Task: estimate the PBE+D3(BJ) result for Cu$_2$WS$_2$Se$_2$ (#42) (at 6 GPa).
Answer: mean atomic volume 18.9 A^3/atom

Q: What does GGA-PBE give for Sc2BiLaO6 (P3m1)?
A: The mean atomic volume is 14.0 A^3/atom.

Q: What does r2SCAN meta-GGA give for TaRu$_2$ (#227)?
A: The mean atomic volume is 15.3 A^3/atom.

Task: estimate the GGA-PBEsol result for In$_3$AsSb$_2$ (#119).
Answer: mean atomic volume 32.5 A^3/atom

Q: What does GGA-PBEsol give for Pb$_2$BiTaO$_6$ (#38) (-1.5% biaxial strain in the (100) plane)?
A: The mean atomic volume is 16.3 A^3/atom.

Task: estimate the GGA-PBE result for Ca$_5$Co$_2$Hg (#140).
Answer: mean atomic volume 27.5 A^3/atom

Task: estimate the MEAM (force field) result for FeCo$_2$Ni (#123).
Answer: mean atomic volume 11.2 A^3/atom

Q: What does CHGNet 0.3.0 (machine-learned potential) give for rock-salt KCl (#225)?
A: The mean atomic volume is 32.4 A^3/atom.
Experimentally, it has a volume of 30.94 Å³/atom (diffraction).

Task: estimate the TPSS result for beta-Sn (#141) (+3% biaxial strain in the (001) plane).
Answer: mean atomic volume 28.7 A^3/atom
As measured, unstrained Sn (I41/amd) has a volume of 27.06 Å³/atom (298 K, diffraction).

Q: What does AM05 give for In3PAsSb (Imm2) (-0.75% biaxial strain in the (001) plane)?
A: The mean atomic volume is 29.3 A^3/atom.

Task: estimate the GGA-PBE result for TiO$_2$ (#137) (at 16 GPa).
Answer: mean atomic volume 9.3 A^3/atom
Experiment gives TiO2 (P42/mnm) at ambient pressure a volume of 10.41 Å³/atom (diffraction).

Q: What does GGA-PBEsol give for ZrNbN$_2$ (#187)?
A: The mean atomic volume is 11.1 A^3/atom.

Task: estimate the GGA-PBEsol result for ZnSe (Fm-3m).
Answer: mean atomic volume 18.4 A^3/atom
As measured, ZnSe (F-43m) has a volume of 22.76 Å³/atom (diffraction).

Q: What does PET-MAD-S 1.6 (machine-learned potential) give for Sn$_2$Pb$_3$SeTe$_4$ (#8)?
A: The mean atomic volume is 33.3 A^3/atom.

Q: What does GGA-PBEsol give for PtPdSi$_2$ (#11) (-2% biaxial strain in the (001) plane)?
A: The mean atomic volume is 14.4 A^3/atom.

Q: What does PBE+D3(BJ) give for Sn$_2$Pt$_2$S$_7$Se (#8) (-3% uniaxial strain along [100])?
A: The mean atomic volume is 20.7 A^3/atom.

Q: What does PET-OMAD-S (machine-learned potential) give for paraelectric LiNbO$_3$ (-2% biaxial strain in the (11-20) plane)?
A: The mean atomic volume is 10.3 A^3/atom.
As measured, unstrained LiNbO3 (R-3c) has a volume of 10.29 Å³/atom (diffraction).

Q: What does rigid-ion Morse (force field) give for Ba$_2$TiSnO$_6$ (#123) (+1% biaxial strain in the (110) plane)?
A: The mean atomic volume is 13.6 A^3/atom.

Task: estimate the MACE-MPA-0 (machine-learned potential) result for perovskite KNiF$_3$ (+1.5% biaxial strain in the (001) plane) (remark: not the ground state).
Answer: mean atomic volume 13.8 A^3/atom

Q: What does GGA-PBEsol give for PbZrO$_3$ (#38) (+0.5% biaxial strain in the (010) plane)?
A: The mean atomic volume is 14.6 A^3/atom.
In the lab, unstrained PbZrO3 (Amm2) shows a volume of 14.36 Å³/atom (diffraction).

Task: estimate the PET-OMat-S (machine-learned potential) result for A15 V$_3$Si (#223).
Answer: mean atomic volume 13.0 A^3/atom
Experiment gives V3Si (Pm-3n) a volume of 13.30 Å³/atom (diffraction).

Q: What does GGA-PBEsol give for In4N3Cl3 (Cm) (-0.5% biaxial strain in the (001) plane)?
A: The mean atomic volume is 20.5 A^3/atom.

Q: What does GGA-PBE give for Cd$_4$Mg$_2$S$_3$Se$_3$ (#164)?
A: The mean atomic volume is 21.2 A^3/atom.

Q: What does r2SCAN meta-GGA give for V$_2$Se$_5$ (#139)?
A: The mean atomic volume is 34.2 A^3/atom.